Within DFT-r2SCAN, MnSiN₂ (Pna2₁, no. 33) is found to have a largest atomic magnetic moment of 3.86 μ_B, a volume magnetization μ0M of 0.00 T and an energy by which FM order is favored over the best competing order of -264.4 meV per magnetic atom. Within r²SCAN+rVV10, MnLiRbTe₂ (I4̄m2, no. 119) is found to have a largest atomic magnetic moment of 4.31 μ_B, a volume magnetization μ0M of 0.00 T and an energy by which FM order is favored over the best competing order of -85 meV per magnetic atom. VIBr₂ (C2/c, no. 15) was studied in r²SCAN+rVV10, where its largest atomic magnetic moment equals 1.85 μ_B, its volume magnetization μ0M equals 0.19 T, its magnitude of the spin polarization at the Fermi level equals 100 % and its energy by which FM order is favored over the best competing order equals 9 meV per magnetic atom. Cr₃GaS₆ (R3, no. 146) was studied in DFT-r2SCAN, where its largest atomic magnetic moment equals 2.77 μ_B, its volume magnetization μ0M equals 0.60 T and its energy by which FM order is favored over the best competing order equals 20 meV per magnetic atom. Within r²SCAN+U, GaMn₃Li₂O₈ (C2/m, no. 12) is found to have a largest atomic magnetic moment of 3.37 μ_B, a volume magnetization μ0M of 0.00 T and an energy by which FM order is favored over the best competing order of -2 meV per magnetic atom. Within DFT-PBE, CrMnAgTe₄ (Imma, no. 74) is found to have a largest atomic magnetic moment of 3.46 μ_B, a volume magnetization μ0M of 0.37 T, a magnitude of the spin polarization at the Fermi level of 68 % and an energy by which FM order is favored over the best competing order of 39 meV per magnetic atom. Within r²SCAN+U, PdNiRb₂F₆ (R3̄m, no. 166) is found to have a largest atomic magnetic moment of 1.72 μ_B, a volume magnetization μ0M of 0.00 T and an energy by which FM order is favored over the best competing order of -294 meV per magnetic atom. TiFeGdO₅ (Pbam, no. 55) was studied in r²SCAN+U, where its largest atomic magnetic moment equals 6.89 μ_B, its volume magnetization μ0M equals 0.00 T and its energy by which FM order is favored over the best competing order equals -5 meV per magnetic atom. VKCl₃ (Pnma, no. 62) was studied in r²SCAN+rVV10, where its largest atomic magnetic moment equals 2.37 μ_B, its volume magnetization μ0M equals 0.00 T and its energy by which FM order is favored over the best competing order equals -141 meV per magnetic atom. Within DFT-r2SCAN, Au₂MgGd (Fm3̄m, no. 225) is found to have a largest atomic magnetic moment of 7.09 μ_B, a volume magnetization μ0M of 0.00 T, a magnitude of the spin polarization at the Fermi level of 0.0 % and an energy by which FM order is favored over the best competing order of -2 meV per magnetic atom. Within DFT-r2SCAN, zircon-type CrLuO₄ is found to have a largest atomic magnetic moment of 0.81 μ_B, a volume magnetization μ0M of 0.15 T, a magnitude of the spin polarization at the Fermi level of 100 % and an energy by which FM order is favored over the best competing order of 14 meV per magnetic atom. NbVF6 (P-1) was studied in DFT-r2SCAN, where its largest atomic magnetic moment equals 2.11 μ_B, its volume magnetization μ0M equals 0.40 T and its energy by which FM order is favored over the best competing order equals 5 meV per magnetic atom. When SrCoO2.5 (Ima2) is measured, the ordered moment is 3.12 μB (for Co, give or take 0.13, the larger of two, on the octahedral site, at 10 K, by neutron diffraction, on a powder). Co₂Sr₂O₅ (Cc, no. 9) was studied in DFT-r2SCAN, where its largest atomic magnetic moment equals 2.69 μ_B and its volume magnetization μ0M equals 0.00 T. When Cr2F5 (C2/c) is measured, the ordered moment is 2.66 μB (for Cr, 2 K, neutron powder diffraction). Within r²SCAN+U, Cr₂F₅ (Cmmm, no. 65) is found to have a largest atomic magnetic moment of 2.89 μ_B, a volume magnetization μ0M of 0.00 T and an energy by which FM order is favored over the best competing order of -86 meV per magnetic atom. Within DFT-r2SCAN, Np₃Rb₂O₁₀ (I4/mmm, no. 139) is found to have a largest atomic magnetic moment of 1.01 μ_B, a volume magnetization μ0M of 0.00 T and an energy by which FM order is favored over the best competing order of -17 meV per magnetic atom. NiAuC₃N₃ (C2/m, no. 12) was studied in DFT-r2SCAN, where its largest atomic magnetic moment equals 1.55 μ_B, its volume magnetization μ0M equals 0.00 T and its energy by which FM order is favored over the best competing order equals -17 meV per magnetic atom.